Computed values

Q: What does HSE06 hybrid DFT give for GaAlO2 (R-3m) (+1.2% uniaxial strain parallel to [1-100])?
A: The volume is 10.4 Å³ per atom.

Task: estimate the PET-OMat-S (machine-learned potential) result for InGa3P2Sb2 (P3m1) ((0001) biaxial strain, ε = -1.5%).
Answer: volume 26.2 Å³ per atom

Task: estimate the DFT (PBEsol) result for Na2AgBr3 (I4/mmm).
Answer: volume 24.7 Å³ per atom

Q: What does optB88-vdW give for β-cristobalite SiO2 (I-42d) (-1% uniaxial strain parallel to [110])?
A: The volume is 13.4 Å³ per atom.
When unstrained SiO2 (P3221) is measured, the volume is 12.54 Å³/atom (diffraction).

Q: What does DFT (PBEsol) give for Lu2C3N6 (R32) (+1.5% biaxial strain in the (10-10) plane)?
A: The volume is 15.1 Å³ per atom.
Experiment gives unstrained Lu2C3N6 (R32) a volume of 15.16 Å³/atom (293 K, diffraction).

Q: What does AM05 give for AuAlSe2 (R-3m)?
A: The volume is 23.1 Å³ per atom.

Task: estimate the DFT-LDA result for Cs2P2SO5 (Imm2) ((001) biaxial strain, ε = -2%).
Answer: volume 20.8 Å³ per atom

Task: estimate the HSEsol result for YPt5Al2 (I4/mmm).
Answer: volume 15.3 Å³ per atom

Q: What does DFT-LDA give for Cd3Se2Te (I-4m2)?
A: The volume is 29.5 Å³ per atom.

Q: What does r2SCAN meta-GGA give for Ag5AlF8 (C2/m)?
A: The volume is 14.8 Å³ per atom.

Task: estimate the DFT (PBEsol) result for Zr2TiNb6 (Fmmm) (remark: doubtful: it relaxed to a cell whose proportions differ from the given one's by over 8%).
Answer: volume 18.4 Å³ per atom

Q: What does r2SCAN meta-GGA give for InAlP2 (P3m1) ((0001) biaxial strain, ε = -1.5%)?
A: The volume is 22.5 Å³ per atom.

Q: What does HISS give for Ga4PAs2Sb (P-4m2)?
A: The volume is 23.2 Å³ per atom.

Q: What does DFT (PBEsol) give for MoVC (I-42d)?
A: The volume is 11.7 Å³ per atom.

Q: What does GAM give for Cu2CaGeTe4 (I-42m)?
A: The volume is 33.2 Å³ per atom.

Task: estimate the PET-OMAD-S (machine-learned potential) result for CdZn3Se4 (R3m).
Answer: volume 23.7 Å³ per atom